We ran HSE06 hybrid DFT on In2Al4AsSb5 [P1] and found that its calculated widest gap near the Fermi level is 0.980 eV and its calculated gap between filled and empty levels is 0.980 eV. We ran LC-ωPBE on Sr₂Zr₃O₈ [C2/m, #12] and found that its bulk modulus is 118 GPa. We ran r2SCAN meta-GGA on a Cl substitutional on C (site 2 of 2) in HfNb₂Ti₃C₆ [C2/m, #12] (sublattice concentration 1/18) and found that its density of states within about 0.4 eV of the Fermi level is 0.267 states/eV per atom. We ran HSE06 hybrid DFT on the (001) HfTiSi₂O₈ surface [Immm, #71] (9.6 Å thick film) and found that its electron affinity is 5.53 eV. When a neutral Ge-site vacancy (site 1 of 2) in GeSi₅ [R3, #146] (48-atom supercell) is calculated with DFT (PBEsol) (remark: doubtful), the net spin moment of the cell is 0.217 μB and the largest spin moment on one atom is 0.018 μB. We ran PET-OMat-S+D3(BJ) (machine-learned potential) on a neutral Ga-site vacancy (site 2 of 2) in Zn₃Ga₂Ge₃N₈ [P4̄, #81] (32-atom cell, chemical potentials of the pure elements) and found that its formation energy is 6.49 eV. When the (001) Ca₂Ni surface [Cmcm, #63] (4.0 Å thick film) is calculated with HSE06 hybrid DFT, the work function is 2.53 eV. We ran DD-PBE0 on Ca₂BiAsO₆ [Cmc2₁, #36] and found that its calculated widest gap near the Fermi level is 5.547 eV and its calculated gap between filled and empty levels is 5.547 eV. We ran r2SCAN meta-GGA on a neutral Ni-on-Ga antisite in Sc4NiCu2Ga [R-3m] (32-atom cell, from the pure elements) and found that its formation energy is 0.49 eV. We ran DFT (PBEsol) on the (001) cementite-type Cr₃C surface (8.9 Å thick film) and found that its work function is 4.63 eV. When YbNiC₂ [Amm2, #38] is calculated with mBEEF (remark: 4f moments left out), the magnetic moment is 0.00 μB per atom. When MoOI₄ [I4/m, #87] is calculated with r²SCAN+rVV10, the calculated band gap is 0.00 eV. When La₂Rh [R3̄m, #166] is calculated with HSE06 hybrid DFT, the calculated band gap is 0.00 eV. We ran HISS+SOC on the (100) surface of LiCdPSe4 [I-4] (12.4 Å film) and found that its calculated smallest direct gap is 3.375 eV. When MgAg2SiS4 [Fmm2] is calculated with r2SCAN meta-GGA, the electron effective mass is 0.25 electron masses. When the (001) Nb₂W₈Mo surface [C2/m, #12] (20.5 Å thick film) is calculated with r²SCAN+SOC, the work function is 3.91 eV. When the (001) surface of PdAu3Sn6 [P21/c] (14.4 Å film) is calculated with DFT (PBEsol), the density of states within about 0.2 eV of the Fermi level is 0.419 states/eV per atom. When the (11-20) surface of KInSbH [R3m] (6.8 Å film) is calculated with HISS, the calculated smallest direct gap is 1.325 eV. We ran SOGGA11 on Cl substituting for Te (site 1 of 2) in W3Se2Te4 [P-6m2] (1 in 16) and found that its calculated gap between filled and empty levels is 0.000 eV. We ran r²SCAN+D3(BJ) on a 2D sheet of ScSbSeTe₂ [C2/m, #12] (layer number N = 1) and found that its cleavage energy is 0.31 J/m². We ran r²SCAN+rVV10 on MoCoGa [I4mm, #107] and found that its magnetic moment is 0.24 μB per atom. We ran r2SCAN meta-GGA on TiTa₂C₂ [C2/c, #15] and found that its lattice constant a is 5.368 Å, its lattice constant b is 9.317 Å, its lattice constant c is 5.384 Å, its density is 11.37 g/cm³, its mean distance to the nearest neighbour is 2.123 Å and its β of the conventional cell is 109.7 °. We ran DFT (PBEsol) on FePtCu [Imm2, #44] and found that its Poisson's ratio (Hill average) is 0.321, its longitudinal speed of sound in a polycrystal is 4.886 km/s, its transverse speed of sound in a polycrystal is 2.509 km/s and its elastic Debye temperature is 357.9 K. When the (101̄1) YScO₃ surface [R3̄, #148] (18.2 Å thick film) is calculated with HSE03+SOC, the electron affinity is 1.29 eV. We ran r2SCAN meta-GGA on a neutral U-site vacancy in UPd₂Al₃ [P6/mmm, #191] (36-atom cell, chemical potentials of the pure elements) (remark: not the ground state; doubtful: it includes the strain energy of another functional's geometry) and found that its formation energy is 3.61 eV. When a neutral Ag vacancy in AgCu3 [P4/mmm] (32-atom cell, Cu-rich) is calculated with DFT-LDA (remark: doubtful: it includes the strain energy of another functional's geometry), the formation energy is 2.00 eV. We ran DFT (PBEsol) on the (100) ZrTi₄Ir surface [C2/m, #12] (16.1 Å thick film) and found that its work function is 3.54 eV. When Ga substituting for B (3-fold site) in TaMn2B4 [Immm] (1 in 20) is calculated with HISS, the density of states within about 0.4 eV of the Fermi level is 0.202 states/eV per atom, the spin polarisation near the Fermi level is -0.69 %, the net spin moment of the cell is 29.41 μB and the largest spin moment on one atom is 3.194 μB. We ran r2SCAN meta-GGA on Sr6Se2TeS3 [Cm] and found that its volume is 30.3 Å³ per atom. We ran r²SCAN0 on a B substitutional on Se in beta-InSe (sublattice concentration 1/16) and found that its calculated widest gap near the Fermi level is 0.732 eV, its calculated gap between filled and empty levels is 0.000 eV, its net spin moment of the cell is 1 μB and its largest spin moment on one atom is 0.257 μB. As measured, undoped InSe (P63/mmc) has a band gap of 1.34 eV (single crystal, 17 K, optical absorption edge). When the (100) Cs₂GeI₄ surface [I4/mmm, #139] (11.6 Å thick film) is calculated with DFT (PBEsol), the surface energy is 0.13 J/m². We ran HSE06 hybrid DFT on a Cu substitutional on Ga in CaRh₂GaSi [P4/nmm, #129] (sublattice concentration 1/6) and found that its density of states within about 0.4 eV of the Fermi level is 0.262 states/eV per atom.